At the PET-OMat-S (machine-learned potential) level, open-framework Si (Si24) shows a volume of 22 Å³ per atom. Measurements on Si (Fd-3m) find a volume of 20.02 Å³/atom (300 K, diffraction).

At the DFT (PBE) level, auricupride (AuCu3) (external pressure of 4 GPa) shows a volume of 13 Å³ per atom. Experimentally, AuCu3 (Pm-3m) at ambient pressure has a volume of 13.08 Å³/atom (diffraction).

At the PET-OMat-S (machine-learned potential) level, tetragonal In5P3As2 (I-4m2) shows a volume of 28 Å³ per atom.

According to CHGNet 0.3.0+D3(BJ) (machine-learned potential), tetragonal Sr2ZrTiO6 (P4/mmm) (external pressure of 1.5 GPa) has a volume of 13 Å³ per atom.

According to PET-OMat-S (machine-learned potential), PdNi3Ge2Si2 (Pm) has a volume of 14 Å³ per atom.

According to PBE+U, Ba5Fe2Cr3O14 (Cm) has a volume of 15 Å³ per atom.

At the DFT (PBE) level, Co10B4CTe (I422) (-3% biaxial strain in the (001) plane) shows a volume of 9 Å³ per atom.

According to MACE-MPA-0 (machine-learned potential), FeNi3B4 (Cm) has a volume of 8 Å³ per atom.

According to DFT-LDA, orthorhombic In5P2As2Sb (Imm2) (+1.5% biaxial strain parallel to (001)) has a volume of 28 Å³ per atom.

According to MACE-MPA-0 (machine-learned potential), δ-AuSn (P63/mmc) has a volume of 24 Å³ per atom. As measured, it has a volume of 22.35 Å³/atom (diffraction).

At the SevenNet-0 (machine-learned potential) level, trigonal MgZn2O3 (P3m1) (external pressure of 6 GPa) shows a volume of 12 Å³ per atom.

At the DFT (PBEsol) level, trigonal Ga3Al5N8 (P3m1) (P3m1 ordering, 12% unlike pairs) shows a volume of 11 Å³ per atom.